crystal	space group	case	experiment	theory	result
GeSi2N4	P21/m	+1.6% biaxial strain in the (001) plane	-	PBE	unit cell dimension a 7.938 angstrom; b-axis length 3.042 angstrom; cell length c 7.810 angstrom; ρ_calc 3.771 g/cm3; mean nearest-neighbour distance 1.769 angstrom; min. Ge–1NN distance 1.848 angstrom
Mo3P	I-42m	-0.5% biaxial strain in the (001) plane	unstrained Mo3P (I-42m): density 9.087 g/cm³ (X-ray); unstrained Mo3P (α-V3S type, I-42m): a = 9.794, c = 4.827 Å	PBE	unit cell dimension a 9.784 angstrom; cell length c 4.865 angstrom; ρ_calc 9.093 g/cm3; mean nearest-neighbour distance 2.466 angstrom; min. Mo–1NN distance 2.433 angstrom; longest Mo bond length in the first coordination shell 3.181 angstrom
CoNi3Al4	P4/mmm	-0.75% biaxial strain in the (001) plane	-	PBEsol	unit cell dimension a 4.009 angstrom; cell length c 5.763 angstrom; ρ_calc 6.149 g/cm3; mean nearest-neighbour distance 2.465 angstrom; min. Co–1NN distance 2.462 angstrom; longest Co bond length in the first coordination shell 2.462 angstrom
GdYbAl2O6	P-3m1, #164	-	-	PBEsol	unit cell dimension a 3.435 angstrom; cell length c 11.38 angstrom; ρ_calc 6.857 g/cm3; mean nearest-neighbour distance 1.929 angstrom; min. Al–1NN distance 1.804 angstrom; longest Al bond length in the first coordination shell 1.983 angstrom
PdCu5Sn2	Pm	+1% uniaxial strain along [100]	-	r2SCAN	unit cell dimension a 4.821 angstrom; b-axis length 4.373 angstrom; cell length c 5.485 angstrom; ρ_calc 9.501 g/cm3; mean nearest-neighbour distance 2.631 angstrom; min. Cu–1NN distance 2.576 angstrom
Zr2TaTiSi4	Pm, #6	+3% [100] uniaxial strain	-	PBEsol	unit cell dimension a 5.293 angstrom; b-axis length 3.695 angstrom; cell length c 6.644 angstrom; ρ_calc 6.692 g/cm3; mean nearest-neighbour distance 2.535 angstrom; min. Zr–1NN distance 2.690 angstrom
GaHF	F-43m, #216	pressurized to 12 GPa	-	PBE	unit cell dimension a 5.006 angstrom; ρ_calc 4.751 g/cm3; mean nearest-neighbour distance 2.168 angstrom; avg. NN distance at the Ga site (8 neighbors) 2.168 angstrom
Eu4OBr6	P6_3mc, #186	-	a = 9.82 Å (X-ray diffraction)	PBE+U	unit cell dimension a 9.962 angstrom; cell length c 7.624 angstrom
ordered Hf0.5Zr0.5SiO4	Amm2, #38	pressurized to 3 GPa	-	PBE+D3(BJ)	unit cell dimension a 3.596 angstrom; b-axis length 6.053 angstrom; cell length c 11.59 angstrom; ρ_calc 5.978 g/cm3; mean nearest-neighbour distance 1.861 angstrom; min. O–1NN distance 1.720 angstrom
GeSiO4	P-421m	+0.5% uniaxial strain along [001]	-	PBEsol	unit cell dimension a 4.298 angstrom; cell length c 5.609 angstrom; ρ_calc 5.280 g/cm3; mean nearest-neighbour distance 1.799 angstrom; min. O–1NN distance 1.782 angstrom; longest O bond length in the first coordination shell 1.888 angstrom
molybdenum(VI) oxide	Cmcm, #63	-	MoO3 (Pnma): density 4.7 g/cm³ (given as relative density)	rev-vdW-DF2	unit cell dimension a 3.768 angstrom; cell length c 3.748 angstrom; ρ_calc 4.697 g/cm3; mean nearest-neighbour distance 1.802 angstrom; shortest Mo nearest-neighbor distance 1.679 angstrom
Ti3Se2O4	C2	-3% biaxial strain in the (001) plane	-	PBE	unit cell dimension a 5.738 angstrom; b-axis length 11.06 angstrom; cell length c 6.959 angstrom; ρ_calc 2.754 g/cm3; mean nearest-neighbour distance 1.938 angstrom; min. Se–1NN distance 2.411 angstrom
AlTaO4	I-4m2	-3% biaxial strain in the (001) plane	unstrained AlTaO4 (alumotantite, Pbcn): density 7.47 g/cm³	PBE	unit cell dimension a 3.723 angstrom; cell length c 9.948 angstrom; ρ_calc 6.549 g/cm3; mean nearest-neighbour distance 1.924 angstrom; min. O–1NN distance 1.915 angstrom; longest O bond length in the first coordination shell 2.039 angstrom
TaNbC	P-3m1, #164	-1.5% (11-20) biaxial strain	-	PBE	unit cell dimension a 3.105 angstrom; cell length c 9.796 angstrom; ρ_calc 11.47 g/cm3; mean nearest-neighbour distance 2.165 angstrom; min. C–1NN distance 2.163 angstrom; longest C bond length in the first coordination shell 2.202 angstrom
ordered Ba0.5Ca0.5Sb2	Pm, #6	-1% (100) biaxial strain	-	PBEsol	unit cell dimension a 4.790 angstrom; b-axis length 4.275 angstrom; cell length c 9.175 angstrom; ρ_calc 6.025 g/cm3; mean nearest-neighbour distance 3.080 angstrom; min. Sb–1NN distance 2.927 angstrom
SnGe2Te3	Immm, #71	-	-	r2SCAN	unit cell dimension a 4.308 angstrom; b-axis length 6.116 angstrom; cell length c 12.97 angstrom; ρ_calc 6.286 g/cm3; mean nearest-neighbour distance 2.999 angstrom
ErNiGa	Pnma, #62	-	-	PBE	unit cell dimension a 6.775 angstrom; b-axis length 4.257 angstrom; cell length c 7.320 angstrom
ZrWAlC	P-6m2	-	-	r2SCAN	unit cell dimension a 3.146 angstrom; cell length c 13.97 angstrom; ρ_calc 8.708 g/cm3; mean nearest-neighbour distance 2.359 angstrom
Ba2TiSnO6	P4/mmm, #123	-	-	r2SCAN	unit cell dimension a 5.744 angstrom; cell length c 4.079 angstrom; ρ_calc 6.630 g/cm3; mean nearest-neighbour distance 2.176 angstrom; min. Ti–1NN distance 1.980 angstrom; longest Ti bond length in the first coordination shell 2.039 angstrom
ordered LiTa0.5Nb0.5O3	R3, #146	-	-	PBE	unit cell dimension a 5.189 angstrom; cell length c 13.96 angstrom; ρ_calc 5.873 g/cm3; mean nearest-neighbour distance 1.940 angstrom
magnesium metasilicate	C2/m, #12	+0.75% [010] uniaxial strain	unstrained MgSiO3 (phase not stated): density 3.192 g/cm³ (298 K)	PBE	unit cell dimension a 12.77 angstrom; b-axis length 2.941 angstrom; cell length c 5.633 angstrom; ρ_calc 3.202 g/cm3; mean nearest-neighbour distance 1.713 angstrom; min. O–1NN distance 1.604 angstrom
CsGeI2Br	Pmmm, #47	+2% (001) biaxial strain	-	PBEsol	unit cell dimension a 4.423 angstrom; b-axis length 5.524 angstrom; cell length c 7.877 angstrom; ρ_calc 4.653 g/cm3; mean nearest-neighbour distance 3.095 angstrom; min. Cs–1NN distance 3.938 angstrom
α-mercurous molybdate	-	-	-	r²SCAN+rVV10	unit cell dimension a 8.717 angstrom; b-axis length 11.58 angstrom; cell length c 4.896 angstrom; ρ_calc 8.274 g/cm3; mean nearest-neighbour distance 1.913 angstrom; lattice parameter β (conventional cell) 114.3 deg
orthorhombic lanthanum dititanate	Cmc2_1, #36	+2% (001) biaxial strain	unstrained La2Ti2O7 (P21): density 5.6 g/cm³	r2SCAN	unit cell dimension a 3.992 angstrom; b-axis length 26.11 angstrom; cell length c 5.468 angstrom; ρ_calc 5.659 g/cm3; mean nearest-neighbour distance 1.993 angstrom; min. Ti–1NN distance 1.798 angstrom